Simulation summary

r²SCAN gives the (001) surface of PtSbTe (P213) (9.8 Å film) a work function Φ of 4.6 eV. r²SCAN predicts that Ba7CaSr4(10-10) (P-3m1, No. 164) (17.5 Å film) has a work function Φ of 2.3 eV. HSE predicts that CrNi3Pt(010) (C2/m, No. 12) (7.2 Å film) has a work function Φ of 4.8 eV. HSE gives the (110) surface of ZrAu2Ga (Fm-3m) (4.6 Å film) a work function Φ of 4.2 eV. HSEsol predicts that Cu2FeRh(100) (I-4m2, No. 119) (5.5 Å film) (remark: doubtful) has a work function Φ of 4.5 eV. HSE predicts that LaMgSn(100) (I4/mmm, No. 139) (6.8 Å film) has a work function Φ of 3.2 eV. r²SCAN gives the (101) surface of TiZn (P4/mmm) (9.0 Å film) a work function Φ of 4.4 eV. r²SCAN gives GaHfPdRu(100) (I-4m2, No. 119) (4.2 Å film) a work function Φ of 4.0 eV. HISS predicts that Ta5W2(0001) (R-3m, No. 166) (13.0 Å film) has a work function Φ of 3.7 eV. HSE predicts that a (10-10) film of Mn3Cu4Ge2 (about 12 Å thick (on the ordered crystal's own axes), with Ni for the outermost Cu) (remark: doubtful) has a work function Φ of 4.4 eV. HISS predicts that Cu6Pt(101) (I4/mmm, No. 139) (8.0 Å film) has a work function Φ of 4.5 eV. rev-vdW-DF2 predicts that the (010) surface of Mg3Ga2Al (Ibam) (21.3 Å film) has a work function Φ of 3.8 eV. r2SCAN+SOC gives AgBa5(101) (P4/mmm, No. 123) (8.1 Å film) a work function Φ of 2.3 eV. r²SCAN gives the (001) surface of Y2C (Fd-3m) (5.1 Å film) a work function Φ of 2.8 eV. Experimentally, Y2C (R-3m) has a work function of 2.9 eV (polycrystal, photoelectron spectroscopy). BLYP gives Au2MgSc2(100) (P4/mbm, No. 127) (15.3 Å film) a work function Φ of 2.6 eV. HSE predicts that RuTaV2(110) (F-43m, No. 216) (8.6 Å film) has a work function Φ of 4.7 eV. GGA-PBEsol gives the (010) surface of AuCu4 (Immm) (7.1 Å film) a work function Φ of 4.6 eV. GGA-PBEsol gives Pb_Sb (site 2 of 4) in a sheet of ordered Sb2Se1.5Te1.5 (1 in 8) (remark: doubtful) a work function Φ of 5.3 eV. BEEF-vdW gives NiPdSn2(10-10) (P-3m1, No. 164) (3.5 Å film) (remark: doubtful) a work function Φ of 4.6 eV. HSE gives Au4CuGa2(010) (Pbam, No. 55) (12.0 Å film) a work function Φ of 4.7 eV. r2SCAN+SOC predicts that AlIrMgRh(110) (F-43m, No. 216) (8.5 Å film) has a work function Φ of 4.5 eV. r²SCAN gives the (100) surface of LaMnRuP2 (I-4m2) (8.0 Å film) (remark: doubtful) a work function Φ of 3.7 eV. r²SCAN predicts that Ge2Ti2W(101) (P4/mbm, No. 127) (12.3 Å film) has a work function Φ of 4.0 eV. rev-vdW-DF2 gives HfPd4Pt3(010) (Immm, No. 71) (9.9 Å film) a work function Φ of 5.1 eV.